First-principles data

## BeZnS2 (Pmn21)
r2SCANh results
calculated band gap: 3.93 eV

## Ca$_2$LiOP (P4/mmm)
DFT-LDA results
calculated band gap: 0.36 eV

## dibismuth tritelluride (P2$_1$/m)
WC results
volume per atom: 34.7 Å³ per atom
experiment: Bi2Te3 (R-3m): volume = 33.95 Å³/atom (diffraction)

## AsHgLaO (P4/nmm)
MACE-MPA-0 (machine-learned potential) results
remark: without LO-TO splitting
highest phonon wavenumber at q = 0 (without LO–TO splitting): 349 cm-1

## ZrWSi (Pnma)
PET-OMat-S (machine-learned potential) results
remark: without LO-TO splitting
highest phonon wavenumber at q = 0 (without LO–TO splitting): 383 cm-1

## AlRh$_5$ (P4/mmm)
HSE06 hybrid DFT results
calculated band gap: 0.00 eV

## MgAuCuSn (F-43m)
r2SCAN meta-GGA results
frequency of the lowest Γ-point optical mode (negative values denote imaginary frequencies): 64.81 cm-1

## CdCu$_2$SSeSiTe$_2$ (P1)
DFT (PBEsol) results
volume per atom: 23.5 Å³ per atom

## yttrium indate (Pnma), 6 GPa
HSE06 hybrid DFT results
calculated band gap: 4.56 eV
experiment: YInO3 (P63cm) at ambient pressure: band gap = 3.8 eV (powder, diffuse reflectance edge)

## ScAl2N3 (I-4m2)
DFT-LDA results
remark: doubtful: it includes the strain energy of another functional's geometry
formation energy from the elements: -1.67 eV per atom

## Ca2LaNbO6 (C2/m)
r2SCAN+D3(BJ)-ATM results
volume per atom: 14.2 Å³ per atom

## AlO$_3$Sr (Pm$\bar{3}$m), [110]–[001] shear strain: +1.5%
HSE06 hybrid DFT results
frequency of the lowest Γ-point optical mode (negative values denote imaginary frequencies): 196.2 cm-1

## Te2P2S (R-3m)
rVV10 results
volume per atom: 24.4 Å³ per atom

## NiPd$_2$Sc$_3$ (P4/mmm), ε_[110] = -1%, uniaxial
OFR2 results
volume per atom: 16.8 Å³ per atom

## stannite Ag2CdGeSe4 (I-42m)
DFT-LDA results
volume per atom: 25.0 Å³ per atom

## HfNV$_2$ (P4/nmm)
PET-OMat-S (machine-learned potential) results
Voigt–Reuss–Hill shear modulus: 81.47 GPa
Young's modulus (Voigt–Reuss–Hill average): 215.3 GPa
c$_{11}$: 332.6 GPa
c$_{12}$: 157.0 GPa
c$_{13}$: 128.1 GPa
c$_{33}$: 319.4 GPa